First-principles data

With hybrid DFT (HSE06), we obtain for Si3Ge7 in I-4m2 (+1.6% uniaxial strain along [100]) a unit cell dimension c of 27.78 Å, a density of 4.448 g/cm^3, a mean nearest-neighbour (NN) spacing of 2.421 Å, a d$_{min}$(Si–first shell) of 2.380 Å, a first-shell Si bond distance (max.) of 2.425 Å and a mean lateral strain ε$_{lat}$ of -0.305 %.
With hybrid DFT (HSE06), we obtain for scheelite-type CaMoO$_{4}$ in I4$_{1}$/a, no. 88 (+0.8% biaxial strain in the (100) plane) a unit cell dimension c of 11.56 Å, a density of 4.168 g/cm^3, a mean nearest-neighbour (NN) spacing of 1.883 Å, a d$_{min}$(Ca–first shell) of 2.473 Å, a first-shell Ca bond distance (max.) of 2.498 Å and a lattice strain Δd/d$_{0}$ of the (100) planes of -0.596 %. When unstrained CaMoO4 (I41/a) is measured, the density is 4.255 g/cm³ (single crystal, 298 K). When unstrained CaMoO4 (scheelite, I41/a) is measured, a = 5.226, c = 11.43 Å (298 K, X-ray diffraction).
With HSE06+D3, we obtain for GaS in R$\bar{3}$m, no. 166 (-2% biaxial strain in the (10-10) plane) a unit cell dimension c of 23.24 Å, a density of 3.962 g/cm^3, a mean nearest-neighbour (NN) spacing of 2.315 Å, a d$_{min}$(Ga–first shell) of 2.315 Å, a first-shell Ga bond distance (max.) of 2.442 Å and a lattice strain Δd/d$_{0}$ of the (10$\bar{1}$0) planes of 0.600 %. Experiment gives unstrained GaS (3-layer polytype, R-3m) a = 3.605, c = 23.45 Å (powder X-ray diffraction). Experiment gives unstrained GaS (hexagonal, P63/mmc) a density of 3.75 g/cm³.
With DFT (PBEsol), we obtain for PuSi2 in P6/mmm (remark: not the ground state; doubtful) a unit cell dimension c of 3.756 Å. Experiment gives PuSi2 (P6/mmm) a = 3.884, c = 4.082 Å (β, AlB2 type).
Calculations on Ga$_{3}$Al$_{3}$As$_{2}$Sb$_{4}$ in P3m1, no. 156 (-0.8% biaxial strain in the (10-10) plane) with DFT (r2SCAN) yield a unit cell dimension c of 20.82 Å, a density of 4.767 g/cm^3, a mean nearest-neighbour (NN) spacing of 2.555 Å, a d$_{min}$(As–first shell) of 2.455 Å, a first-shell As bond distance (max.) of 2.562 Å and a lattice strain Δd/d$_{0}$ of the (10$\bar{1}$0) planes of 0.542 %.
Calculations on TiSn$_{4}$S$_{4}$Se$_{6}$ in P3m1, no. 156 with r2SCAN+D3(BJ) (remark: doubtful: two programs disagree under rev-vdW-DF2) yield a unit cell dimension c of 30.33 Å.
With HSE06+D3, we obtain for CdI2-type NiO$_{2}$ (-3% uniaxial strain along [0001]) (remark: doubtful: two programs disagree under rVV10) a unit cell dimension c of 4.452 Å.
With DFT (r2SCAN), we obtain for Sc$_{4}$CoCu$_{2}$Ga in R$\bar{3}$m, no. 166 (+1.2% biaxial strain in the (10-10) plane) a unit cell dimension c of 22.63 Å, a density of 5.294 g/cm^3, a mean nearest-neighbour (NN) spacing of 2.728 Å, a d$_{min}$(Ga–first shell) of 2.844 Å, a first-shell Ga bond distance (max.) of 3.240 Å and a lattice strain Δd/d$_{0}$ of the (10$\bar{1}$0) planes of -1.000 %.
With DFT (r2SCAN), we obtain for V$_{4}$CrMn in P4/mmm, no. 123 (+1.2% biaxial strain in the (100) plane) a unit cell dimension c of 8.953 Å, a density of 6.860 g/cm^3, a mean nearest-neighbour (NN) spacing of 2.497 Å, a d$_{min}$(Cr–first shell) of 2.503 Å, a first-shell Cr bond distance (max.) of 2.503 Å and a lattice strain Δd/d$_{0}$ of the (100) planes of -0.799 %.
Calculations on CuAgHgSnTe$_{4}$ in I$\bar{4}$, no. 82 (+2.25% biaxial strain in the (001) plane) with DFT (r2SCAN) yield a unit cell dimension c of 12.79 Å, a density of 6.324 g/cm^3, a mean nearest-neighbour (NN) spacing of 2.684 Å, a d$_{min}$(Te–first shell) of 2.590 Å, a first-shell Te bond distance (max.) of 2.902 Å and a lattice strain Δd/d$_{0}$ of the (001) planes of -1.921 %.
With rVV10, we obtain for AmNTe in P4/nmm, no. 129 (remark: doubtful) a unit cell dimension c of 7.900 Å.
With hybrid DFT (HSE06), we obtain for CuZnHgBSe$_{4}$ in I$\bar{4}$, no. 82 (+0.5% uniaxial strain along [100]) a unit cell dimension c of 10.53 Å, a density of 6.450 g/cm^3, a mean nearest-neighbour (NN) spacing of 2.244 Å, a d$_{min}$(Se–first shell) of 2.074 Å and a first-shell Se bond distance (max.) of 2.074 Å.
Calculations on Mg2WMoN4 in P-6m2 with DFT (r2SCAN) (remark: doubtful) yield a unit cell dimension c of 10.54 Å.
With DFT (r2SCAN), we obtain for Co5GaAs in P4/mmm (remark: doubtful: two programs disagree under PBEsol) a unit cell dimension c of 5.617 Å.
Calculations on Ti$_{3}$Pd$_{5}$ in P4/mmm, no. 123 (-2.4% uniaxial strain along [100]) with DFT (r2SCAN) yield a unit cell dimension c of 11.47 Å, a density of 9.158 g/cm^3, a mean nearest-neighbour (NN) spacing of 2.658 Å, a d$_{min}$(Pd–first shell) of 2.607 Å, a first-shell Pd bond distance (max.) of 3.342 Å and a mean lateral strain ε$_{lat}$ of 1.104 %. Experimentally, unstrained Ti3Pd5 (tetragonal tP8, P4/mmm) has a = 3.263, c = 11.436 Å.
Calculations on Mg$_{3}$HgZnS$_{5}$ in R3m, no. 160 (+1.5% biaxial strain in the (11-20) plane) with hybrid DFT (HSE06) yield a unit cell dimension c of 49.81 Å, a density of 3.587 g/cm^3, a mean nearest-neighbour (NN) spacing of 2.442 Å, a d$_{min}$(Mg–first shell) of 2.449 Å, a first-shell Mg bond distance (max.) of 2.475 Å and a lattice strain Δd/d$_{0}$ of the (11$\bar{2}$0) planes of -1.291 %.
With HSE06+D3, we obtain for CO$_{14}$ in R$\bar{3}$m, no. 166 (remark: doubtful: two programs disagree under rVV10) a unit cell dimension c of 9.514 Å.
With DFT (r2SCAN), we obtain for PtLi$_{8}$ in I4/mmm, no. 139 (-2.4% biaxial strain in the (001) plane) a unit cell dimension c of 4.201 Å, a density of 2.769 g/cm^3, a mean nearest-neighbour (NN) spacing of 2.602 Å, a d$_{min}$(Pt–first shell) of 2.636 Å and a first-shell Pt bond distance (max.) of 2.773 Å.
With HSE06+D3, we obtain for C8H10 in Pbca (-4.5% biaxial strain in the (100) plane) (remark: doubtful: two programs disagree under rVV10) a unit cell dimension c of 6.652 Å. When C8H10 (Pbca) is measured, a = 5.953, b = 16.743, c = 7.059 Å (150 K, diffraction, on the paper's own axes).
With hybrid DFT (HSE06), we obtain for AgAlTe2 in I-42d (+3% biaxial strain in the (100) plane) a unit cell dimension c of 12.46 Å, a density of 5.145 g/cm^3, a mean nearest-neighbour (NN) spacing of 2.693 Å, a d$_{min}$(Al–first shell) of 2.646 Å, a first-shell Al bond distance (max.) of 2.655 Å and a lattice strain Δd/d$_{0}$ of the (100) planes of -3.641 %. Experiment gives unstrained AgAlTe2 (I-42d) c = 11.85 Å.
With DFT (PBEsol), we obtain for InAlS3 in P63/mmc (-2% biaxial strain in the (10-10) plane) a unit cell dimension c of 14.90 Å, a density of 3.943 g/cm^3, a mean nearest-neighbour (NN) spacing of 2.391 Å, a d$_{min}$(S–first shell) of 2.269 Å, a first-shell S bond distance (max.) of 2.663 Å and a lattice strain Δd/d$_{0}$ of the (10$\bar{1}$0) planes of 2.230 %.
Calculations on BaSrO2 in P-6m2 (+2% uniaxial strain along [11-20]) with DFT (PBEsol) yield a unit cell dimension c of 6.355 Å, a density of 5.807 g/cm^3, a mean nearest-neighbour (NN) spacing of 2.593 Å, a d$_{min}$(O–first shell) of 2.570 Å, a first-shell O bond distance (max.) of 2.694 Å and a mean lateral strain ε$_{lat}$ of -0.575 %.
With HSE06+D3, we obtain for HfSn$_{3}$S$_{6}$Se$_{2}$ in P3m1, no. 156 (-1.5% biaxial strain in the (10-10) plane) a unit cell dimension c of 24.36 Å, a density of 5.197 g/cm^3, a mean nearest-neighbour (NN) spacing of 2.573 Å, a d$_{min}$(Hf–first shell) of 2.536 Å, a first-shell Hf bond distance (max.) of 2.552 Å and a lattice strain Δd/d$_{0}$ of the (10$\bar{1}$0) planes of 0.425 %.
Calculations on RhPdNi$_{2}$Ge$_{2}$ in P4mm, no. 99 (+0.75% uniaxial strain along [100]) with DFT (r2SCAN) yield a unit cell dimension c of 6.232 Å, a density of 9.892 g/cm^3, a mean nearest-neighbour (NN) spacing of 2.388 Å, a d$_{min}$(Ge–first shell) of 2.361 Å, a first-shell Ge bond distance (max.) of 2.611 Å and a mean lateral strain ε$_{lat}$ of -0.291 %.